First-principles data

ordered Cs0.5K0.5LaO2 [No. 187] / PET-OMat-S+D3(BJ) (machine-learned potential) / shear modulus (Hill average): 31.37 GPa / Young's modulus (Hill average): 81.49 GPa / elastic constant C11: 149.8 GPa / elastic constant C12: 54.97 GPa / elastic constant C13: 27.93 GPa / elastic constant C33: 103.7 GPa
BeSrAsH [No. 156] / MACE-MPA-0 (machine-learned potential) (remark: without LO-TO splitting) / highest zone-center phonon frequency: 1370 cm⁻¹
ScSbS2 [No. 1] / DFT (LDA) / calculated band gap: 0.55 eV
Ni2CaSi [No. 59], on the lattice of BaNi2Si / DFT (r2SCAN) / density of states within about 0.2 eV of the Fermi level: 0.438 states/eV per atom
CaPdZnGe [R3m] / PET-MAD-S 1.6 (machine-learned potential) / elastic constant C44: 19.06 GPa / Poisson's ratio (Hill average): 0.332 / longitudinal speed of sound in a polycrystal: 4.177 km/s / transverse speed of sound in a polycrystal: 2.096 km/s / elastic Debye temperature: 255.4 K
Y2SiS [No. 166] / HSEsol / calculated band gap: 0.00 eV
RhZrHf2 [No. 123] / DFT-PBEsol / density of states within about 0.2 eV of the Fermi level: 0.901 states/eV per atom / mean Fermi velocity: 3.591 10⁵ m/s
ordered GaP0.5Sb0.5 [No. 160], +2.4% uniaxial strain along [0001] / DFT (LDA) / density of states within about 0.2 eV of the Fermi level: 0.055 states/eV per atom
BaMgAu2Zn [I-4m2] / DFT (LDA) / volume: 22.0 Å³ per atom
AlSe [No. 166] / DFT (LDA) / lowest optical phonon at the zone centre (negative if imaginary): 63.00 cm⁻¹
La4N3 [No. 221] / hybrid DFT (HSE06) / lowest optical phonon at the zone centre (negative if imaginary): 93.17 cm⁻¹
B2 ZrRu [No. 221] / DFT-PBEsol / density of states within about 0.2 eV of the Fermi level: 0.312 states/eV per atom / mean Fermi velocity: 6.832 10⁵ m/s
Sr2TeI2 [No. 164], +1% biaxial strain in the (0001) plane / DFT (LDA) / lowest optical phonon at the zone centre (negative if imaginary): 47.30 cm⁻¹
CsRb3Co2O4 [Amm2] / hybrid DFT (HSE06) (remark: doubtful) / mean electron effective mass: 2.98 electron masses
Ca2BaBr6 [No. 162], +2.4% uniaxial strain along [0001], other dimensions held / DFT (r2SCAN) (remark: without LO-TO splitting) / highest zone-center phonon frequency: 207 cm⁻¹
Sc2SrO4 [No. 40], +0.5% biaxial strain in the (010) plane / hybrid DFT (HSE06) / calculated band gap: 4.93 eV
Co6MoTi [No. 123], on the lattice of TiMoRu6 / BLYP (remark: doubtful) / net magnetic moment: 0.45 μB per atom
Li2NaN9 [No. 12] / optPBE-vdW / mean electron effective mass: 1.45 electron masses
AlB2N3 [No. 119], +1% biaxial strain in the (001) plane / PET-OMat-S (machine-learned potential) / energy relative to the unstrained cell: 2.728 meV/atom / mean in-plane stress, positive in tension: 5.819 GPa
TlGeSbI6 [No. 149] / hybrid DFT (HSE06) / formation energy: -0.51 eV per atom
AlAgS2 [No. 156], +0.75% biaxial strain in the (11-20) plane / DFT (LDA) / volume: 17.7 Å³ per atom [expt.: unstrained AlAgS2 (P3m1): volume = 18.14 Å³/atom (diffraction)]
Ti3Pt3Ge2Sn [No. 119] / HSEsol / calculated smallest direct gap: 1.631 eV
PbSi7C8 [No. 115] / DFT (r2SCAN) / density: 4.651 g/cm³ / mean distance to the nearest neighbour: 1.916 Å / lattice constant a: 3.149 Å / lattice constant c: 18.00 Å / mean distance from the Pb site to its 4 nearest neighbours: 2.204 Å
Ge3S2Se4 [No. 164] / LDA (VWN) / density of states within about 0.2 eV of the Fermi level: 0.237 states/eV per atom